First-principles data

* ordered Mg0.25Cd0.75O (Amm2, #38): PBE+D3(BJ) (remark: doubtful: it includes the strain energy of another functional's geometry) E_form -1.30 eV per atom
* ordered In0.5Ga0.5Se (Cm, #8), two-dimensional (2D) nanosheet, 3-layer slab: GLLB-SC calculated band gap 1.70 eV
* Sn3SeTe2 (P-3m1): GGA-PBEsol lattice parameter a 4.364 angstrom, unit cell dimension c 10.63 angstrom, mass density 6.536 g/cm^3, mean nearest-neighbor separation 3.059 angstrom, shortest nearest-neighbor distance 2.992 angstrom
* ZrBrCl (P4/nmm, #129): PW91 density of states within about 0.2 eV of the Fermi energy 1.591 states/eV per atom
* h-MgO, (11-20) surface plane, d_slab = 5.2 Å: HSE06@PBE calculated band gap 4.55 eV [measured: bulk MgO (Fm-3m): band gap 7.8 eV (direct)]
* antifluorite Li2Se (Fm-3m, #225), (111) surface plane, d_slab = 17.2 Å: DFT-LDA valence band maximum below the vacuum level 4.68 eV
* Nb4C2PS (P-6m2, #187), neutral carbon vacancy (V_{C}), 32-atom simulation cell, +2.4% equibiaxial strain parallel to (0001): DFT-LDA density of states within about 0.4 eV of the Fermi energy 0.395 states/eV per atom
* Al2AgCuS4 (I-4, #82): PET-OMat-S (machine-learned potential) θ_D from elastic constants 328.6 K
* orthorhombic GeS, two-dimensional (2D) nanosheet, 3-layer slab: DFT-LDA valence band maximum below the vacuum level 5.36 eV [measured: GeS (orthorhombic (GeS-type, Pnma)): ionisation energy 5.7 eV (photoemission)]
* YSc2N3 (Cmcm), (001) surface, 11.7 Å film: r²SCAN mean nearest-neighbor separation 2.214 angstrom, slab thickness between the outermost nuclei 9.470 angstrom, shortest nearest-neighbor distance 2.142 angstrom
* ordered Zr0.5Ti0.5N (R-3m, #166), (11-20) surface plane, d_slab = 9.3 Å: GGA-PBEsol mean nearest-neighbor separation 2.086 angstrom, slab thickness between the outermost nuclei 7.664 angstrom, shortest nearest-neighbor distance 1.972 angstrom
* AuZn (P63/mmc), neutral Zn vacancy, 32-atom cell: WC (remark: doubtful: the k-mesh, or the interpolation on it, may be too coarse) density of states within about 0.4 eV of the Fermi energy 0.257 states/eV per atom
* ordered Zr0.5Hf0.5Si (P21/m, #11), (010) surface plane, d_slab = 5.6 Å: GGA-PBEsol work function 3.84 eV
* ordered Ta0.5Nb0.5Al3 (C2/m, #12), (010) surface plane, d_slab = 3.8 Å: GGA-PBE (remark: doubtful: it includes the strain energy of another functional's geometry) γ_surf 2.11 J m⁻²
* SnO (Pmn21, #31): DFT-LDA calculated lowest direct bandgap 1.864 eV [measured: SnO (P4/nmm): smallest direct gap 2.5 eV]
* PbGe (F-43m, #216), neutral lead vacancy (V_{Pb}), 32-atom cell, Pb-rich growth conditions: optB88-vdW (remark: doubtful: it includes the strain energy of another functional's geometry) formation energy 0.44 eV
* cuprostibite (Cu2Sb): PET-MAD-S 1.6 (machine-learned potential) E_form 0.04 eV per atom [measured: formation enthalpy -12.6 kJ/mol (γ)]
* InBNSb (R3m, #160), neutral antimony antisite on the indium site (Sb_{In}), relative to the pure elements, supercell of 28 atoms: GGA-PBEsol formation energy 1.86 eV
* Al6AsP2Sb3 (Cm, #8): PET-MAD-S 1.6+D3(BJ) (machine-learned potential) arithmetic mean of the Voigt and Reuss shear moduli 33.15 GPa, isotropic Young's modulus in the Voigt–Reuss–Hill (VRH) scheme 84.59 GPa, maximum zone-centre vibrational frequency of the computational cell 409.5 cm^-1, alloy formation enthalpy from the R3m parent compounds Al2AsSb and Al2PSb -0.671 meV per atom
* Ga4NAs3 (I-42m): SevenNet-0 (machine-learned potential) average volume per atom 20.5 Å³ per atom
* Si5C3Ge2 (Cm, #8): rev-vdW-DF2 density of states within about 0.4 eV of the Fermi energy 0.110 states/eV per atom
* Sn2GeSb6Te12, two-dimensional (2D) nanosheet: HSE06@PBE valence band maximum below the vacuum level 5.06 eV
* MoSnW2S6Se2, two-dimensional (2D) nanosheet: DFT-LDA (remark: doubtful) work function 5.81 eV
* TiCu4P2As2 (P4/mmm, #123), neutral copper vacancy (V_{Cu}), 36-atom host supercell: GGA-PBE density of states within about 0.4 eV of the Fermi energy 0.496 states/eV per atom
* beta-cristobalite SiO2 (I-42d, #122), silver atom occupying a silicon lattice site (Ag_{Si}), 1/8 substitution: GGA-PBEsol net magnetic moment of the simulation cell (spin only) 3 μB, largest single-site spin moment (m_max) 0.746 μB
* MgCdTe2 (P3m1), Sb substituting for Te (next to 3 Cd and 1 Mg), 1 in 18: HSEsol calculated largest energy gap near the Fermi level 1.364 eV, largest single-site spin moment (m_max) 0.214 μB
* NiPtSi2 (Pmn21, #31), (100) surface plane, d_slab = 10.5 Å: PET-OMAD-S (machine-learned potential) γ_surf 1.84 J m⁻²
* MoW2S3O6 (Cmmm, #65): GGA-PBEsol E_form -1.20 eV per atom
* NbTiZrN3 (Imm2, #44): r²SCAN average volume per atom 10.8 Å³ per atom
* AlN (Fm-3m, #225), (110) surface plane, d_slab = 5.7 Å: HSEsol calculated band gap 1.94 eV [measured: bulk AlN (2H, P63mc): band gap 6.2 eV (direct)]
* SnLi8O6 (R-3, #148), lead atom occupying a lithium lattice site (Pb_{Li}) (3-fold site), x_Pb = 6.25%: GGA-PBEsol calculated largest energy gap near the Fermi level 1.541 eV, calculated gap between the highest occupied and lowest unoccupied levels 0.142 eV
* Co2LaGe2 (I4/mmm, #139), (100) surface plane, d_slab = 8.0 Å: r2SCAN+rVV10+SOC work function 4.14 eV